Calculated properties

According to r2SCAN, cubic AgBa2Sb in Fm-3m, no. 225 has an orientationally averaged effective hole mass (harmonic average) of 0.219 m_0.
At the LDA level, monoclinic GeO8TiZr2 in Cm, no. 8 (-2.4% biaxial strain in the (010) plane) (remark: doubtful) shows an orientationally averaged effective hole mass (harmonic average) of 2.903 m_0.
At the WC level, monoclinic ordered PbS0.5Se0.5 in C2/m, no. 12 (remark: doubtful) shows an orientationally averaged effective hole mass (harmonic average) of 0.119 m_0.
At the LDA level, orthorhombic ordered Hf0.5Zr0.5O2 in Cmmm, no. 65 shows an orientationally averaged effective hole mass (harmonic average) of 1.915 m_0.
According to mBJ, monoclinic ordered Ta0.75Nb0.25N in C2, no. 5 has an orientationally averaged effective hole mass (harmonic average) of 0.220 m_0.
According to GFN1-xTB (tight binding), 3C-CSi (+1.2% uniaxial strain along [001]) (remark: doubtful) has an orientationally averaged effective hole mass (harmonic average) of 0.725 m_0. In experiments on unstrained CSi (3C, F-43m), the hole mass is 0.45 m_e.
At the r2SCAN level, monoclinic ordered Sc0.5Al0.5N in Cm, no. 8 (+3% uniaxial strain along [001]) (remark: doubtful) shows an orientationally averaged effective hole mass (harmonic average) of 2.651 m_0.
According to PBE+D3(BJ), YPbPI2 in P-6m2 (at 2 GPa) has an orientationally averaged effective hole mass (harmonic average) of 0.571 m_0.
According to r2SCAN, trigonal O2Ti in P3_221, no. 154 (+1.6% biaxial strain in the (0001) plane) (remark: doubtful) has an orientationally averaged effective hole mass (harmonic average) of 1.607 m_0. Experimentally, unstrained O2Ti (anatase, I41/amd) has a hole mass of 0.8 m_e (298 K).
According to PBE, orthorhombic ordered Sn0.5Ge0.5O2 in Pmmm, no. 47 has an orientationally averaged effective hole mass (harmonic average) of 1.606 m_0.
At the PBEsol level, rhombohedral GeN2Zn in R-3m, no. 166 shows an orientationally averaged effective hole mass (harmonic average) of 0.621 m_0.
At the PBE level, CsLi3S2 in P-3m1 shows an orientationally averaged effective hole mass (harmonic average) of 2.705 m_0, a G_VRH of 3.14 GPa, a Young's modulus E in the Hill approximation of 8.23 GPa, an elastic stiffness constant C11 of 12.61 GPa and an elastic stiffness constant C12 of 6.69 GPa.
According to PBE, trigonal K2O7Si2Sn2 in P-3m1, no. 164 has an orientationally averaged effective hole mass (harmonic average) of 3.247 m_0.
At the PBE level, tetragonal CdO2Sn in P4mm, no. 99 (at 4.5 GPa) (remark: doubtful: the gap is so narrow that the bands may be inverted) shows an orientationally averaged effective hole mass (harmonic average) of 0.475 m_0.
At the PBEsol level, InGa2N3 in I-4m2 (+2% uniaxial strain along [001], other dimensions held) shows an orientationally averaged effective hole mass (harmonic average) of 0.179 m_0, an energy difference ΔE with respect to the unstrained lattice of 3.513 meV/atom and a uniaxial normal stress (compression negative) of 4.644 GPa.
According to LDA, trigonal C2SiTi in P3m1, no. 156 (at 9 GPa) (remark: doubtful) has an orientationally averaged effective hole mass (harmonic average) of 1.432 m_0.
At the r2SCAN level, monoclinic O8Si3W in C2, no. 5 (remark: doubtful: a missing or small moment may come from starting with too little spin, or none) shows an orientationally averaged effective hole mass (harmonic average) of 6.914 m_0.
At the LAK level, tetragonal Al3La2O9Y in P4/mmm, no. 123 (+1.5% biaxial strain in the (001) plane, other dimensions held) (remark: doubtful) shows an orientationally averaged effective hole mass (harmonic average) of 0.962 m_0.
At the r2SCAN level, trigonal CdMgO3Zn in P3m1, no. 156 (-2% biaxial strain in the (11-20) plane) (remark: doubtful) shows an orientationally averaged effective hole mass (harmonic average) of 1.112 m_0.
At the r²SCAN+D3(BJ) level, 4H-GaSe shows an orientationally averaged effective hole mass (harmonic average) of 0.308 m_0. In the lab, GaSe (P63mc) shows a hole mass of 1.33 m_e (film, 2 layers, in the basal plane, room-temperature ARPES).
According to PBEsol, an atomically thin sheet of ordered W0.5Mo0.5S1.5Se0.5 (-1.6% uniaxial strain in its plane, at right angles to a shortest lattice vector) has an orientationally averaged effective hole mass (harmonic average) of 0.524 m_0, an energy difference ΔE with respect to the unstrained lattice of 3.354 meV/atom and an in-plane uniaxial stress (+ tensile, − compressive) of -2.248 N/m.
According to SCAN, monoclinic ordered Zr0.25Ti0.75O2 in P2, no. 3 (-0.8% uniaxial strain along [001]) has an orientationally averaged effective hole mass (harmonic average) of 2.200 m_0.
At the GLLB-SC level, monoclinic O6Si2Ti in C2, no. 5 (-3% biaxial strain in the (001) plane, other dimensions held) shows an orientationally averaged effective hole mass (harmonic average) of 3.461 m_0.
At the r2SCAN level, elpasolite F6K2NaY (remark: doubtful) shows an orientationally averaged effective hole mass (harmonic average) of 4.394 m_0.
According to r²SCAN+D3(BJ), trigonal SSe3SnZr in P3m1, no. 156 (+2.4% biaxial strain in the (0001) plane) has an orientationally averaged effective hole mass (harmonic average) of 0.650 m_0, an energy difference ΔE with respect to the unstrained lattice of 12.29 meV/atom and a mean in-plane normal stress in the tension-positive convention of 3.165 GPa.
At the PBEsol level, alpha-Ga2O3 in R-3c shows an orientationally averaged effective hole mass (harmonic average) of 1.375 m_0.
According to PBE, monoclinic ordered Sn0.125Si0.875C in Cm, no. 8 has an orientationally averaged effective hole mass (harmonic average) of 0.684 m_0.
According to PBE+D3(BJ), orthorhombic O6Sn5Zn in Pmm2, no. 25 (+1% uniaxial strain along [010]) (remark: doubtful: the gap is so narrow that the bands may be inverted) has an orientationally averaged effective hole mass (harmonic average) of 0.985 m_0.
According to PBEsol, Mg4Zn3O7 in R-3m (+3% uniaxial strain along [1-100]) has an orientationally averaged effective hole mass (harmonic average) of 1.197 m_0, an energy difference ΔE with respect to the unstrained lattice of 6.237 meV/atom and a uniaxial normal stress (compression negative) of 7.037 GPa.
At the PBEsol level, hexagonal CSn in P6_3mc, no. 186 shows an orientationally averaged effective hole mass (harmonic average) of 0.215 m_0.
At the PBE level, monoclinic Pb4Se3SnTe2 in Cm, no. 8 (remark: doubtful) shows an orientationally averaged effective hole mass (harmonic average) of 0.115 m_0.
According to r2SCAN, cubic O3SrTi in Pm-3m, no. 221 (on the lattice of SrSnO3) (remark: doubtful) has an orientationally averaged effective hole mass (harmonic average) of 1.261 m_0.